{"formula": "tetragonal Cs2HfBrCl4I", "sg": "I4mm, No. 107", "xc": "HSE06", "average volume per atom [Å3/atom]": 37.1}
{"formula": "La2PbI2", "sg": "C2/m", "xc": "rev-vdW-DF2", "average volume per atom [Å3/atom]": 40.3}
{"formula": "tetragonal CaNiRuGe2", "sg": "I-4m2, No. 119", "xc": "PBEsol", "average volume per atom [Å3/atom]": 16.8}
{"formula": "hexagonal LaPdGa", "sg": "P-62m, No. 189", "xc": "r2SCAN", "average volume per atom [Å3/atom]": 21.7}
{"formula": "ZnCdO2", "sg": "Cm", "xc": "WC", "average volume per atom [Å3/atom]": 13.6}
{"formula": "rhombohedral RbLaS2", "sg": "R-3m, No. 166", "xc": "WC", "average volume per atom [Å3/atom]": 30.0, "observed": "volume = 30.54 Å³/atom (293 K, diffraction)"}
{"formula": "monoclinic MgZn5O6", "sg": "C2/m, No. 12", "xc": "r2SCAN+D4", "average volume per atom [Å3/atom]": 9.6}
{"formula": "triclinic Al2NP", "sg": "P1, No. 1", "xc": "PET-MAD-S 1.6 (machine-learned potential)", "average volume per atom [Å3/atom]": 14.7}
{"formula": "orthorhombic ordered Cd0.25Zn0.5Hg0.25S0.25Te0.75", "sg": "Amm2, No. 38", "xc": "Stillinger-Weber (force field)", "average volume per atom [Å3/atom]": 28.5}
{"formula": "triclinic ordered Sn0.75Ge0.25O", "sg": "P1, No. 1", "xc": "rev-vdW-DF2", "average volume per atom [Å3/atom]": 18.6}
{"formula": "orthorhombic WSnS4", "sg": "Pmmn, No. 59", "xc": "LDA", "remark": "doubtful: it relaxed to a cell whose proportions differ from the given one's by over 8%", "average volume per atom [Å3/atom]": 19.7}
{"formula": "trigonal thallous nitrite", "sg": "P3_121, No. 152", "xc": "r2SCAN", "average volume per atom [Å3/atom]": 16.4}
{"formula": "MnCu2Zn6", "sg": "C2/m", "xc": "PBEsol", "remark": "not the ground state", "average volume per atom [Å3/atom]": 13.0}
{"formula": "tetragonal CrCoPt2", "sg": "P4/mmm, No. 123", "xc": "HISS", "remark": "doubtful", "average volume per atom [Å3/atom]": 14.5, "observed": "volume = 13.66 Å³/atom (diffraction)"}
{"formula": "triclinic KInAs", "sg": "P-1, No. 2", "xc": "r2SCAN", "average volume per atom [Å3/atom]": 31.2}
{"formula": "hexagonal lithium chloride", "sg": "P6_3/mmc, No. 194", "xc": "PBEsol", "average volume per atom [Å3/atom]": 16.2, "observed": "LiCl (Fm-3m): volume = 17.00 Å³/atom (diffraction)"}
{"formula": "ZrHgS2", "sg": "C2/c", "xc": "MACE-MPA-0 (machine-learned potential)", "remark": "doubtful", "average volume per atom [Å3/atom]": 27.3}
{"formula": "tetragonal Cd2SnPbP4", "sg": "I-4, No. 82", "xc": "MS1", "average volume per atom [Å3/atom]": 26.5}
{"formula": "monoclinic Au5Ga2SnPb", "sg": "Cm, No. 8", "xc": "optPBE-vdW", "average volume per atom [Å3/atom]": 22.0}
{"formula": "ErTiGe", "sg": "P4/nmm", "xc": "SevenNet-l3i5 (machine-learned potential)", "average volume per atom [Å3/atom]": 20.7, "observed": "volume = 20.22 Å³/atom (diffraction)"}
{"formula": "triclinic ordered Ag2Si0.75Ge0.25S3", "sg": "P1, No. 1", "xc": "r2SCAN", "average volume per atom [Å3/atom]": 21.6}
{"formula": "LaVO4", "sg": "P4/nbm", "xc": "PET-OMAD-S (machine-learned potential)", "average volume per atom [Å3/atom]": 13.5, "observed": "LaVO4 (P21/c): volume = 13.90 Å³/atom (293 K, diffraction)"}
{"formula": "orthorhombic Sr2Cu3O5", "sg": "Immm, No. 71", "xc": "MACE-MPA-0 (machine-learned potential)", "average volume per atom [Å3/atom]": 12.7}
{"formula": "orthorhombic Li3ZnAg3", "sg": "Amm2, No. 38", "xc": "r2SCAN", "average volume per atom [Å3/atom]": 15.3}